Calculated properties

[SevenNet-0 (machine-learned potential)] NbWC (#129) (remark: without LO-TO splitting): highest optical phonon frequency at Γ = 607 cm⁻¹
[PBE+D3] zinc-blende AlAs, -0.8% [001] uniaxial strain (remark: without LO-TO splitting): highest optical phonon frequency at Γ = 353 cm⁻¹; vs lab value: unstrained AlAs (zinc blende, F-43m): highest zone-centre phonon 363 cm⁻¹ (Raman)
[DFT-PBEsol] elpasolite Cs2NaYCl6 (remark: without LO-TO splitting): highest optical phonon frequency at Γ = 285 cm⁻¹; vs lab value: highest zone-centre phonon 285 cm⁻¹ (Raman spectroscopy)
[DFT-PBE] YAg2 (#139), in the ScAg2 lattice (remark: without LO-TO splitting): highest optical phonon frequency at Γ = 204 cm⁻¹
[DFT-PBEsol] Nb3Al5 (#123) (remark: without LO-TO splitting): highest optical phonon frequency at Γ = 332 cm⁻¹
[DFT-r2SCAN] hcp Ti, ε_biax = -0.8% in the (0001) plane (remark: without LO-TO splitting): highest optical phonon frequency at Γ = 172 cm⁻¹
[DFT-PBEsol] WC-type MoP (remark: without LO-TO splitting): highest optical phonon frequency at Γ = 412 cm⁻¹; vs lab value: highest zone-centre phonon 409 cm⁻¹ (single crystal, Raman at room temperature)
[DFT-PBEsol] GaAl2AsP2 (P3m1) (remark: without LO-TO splitting): highest optical phonon frequency at Γ = 432 cm⁻¹
[DFT-PBE] rock-salt CsH (remark: without LO-TO splitting): highest optical phonon frequency at Γ = 352 cm⁻¹
[PET-OMat-S (machine-learned potential)] W2PdB2 (#71) (remark: without LO-TO splitting): highest optical phonon frequency at Γ = 797 cm⁻¹
[PET-OMAD-S (machine-learned potential)] AlCu (R-3m) (remark: without LO-TO splitting): highest optical phonon frequency at Γ = 296 cm⁻¹
[DFT-PBEsol] Ni3Sn2P2 (#166) (remark: without LO-TO splitting): highest optical phonon frequency at Γ = 402 cm⁻¹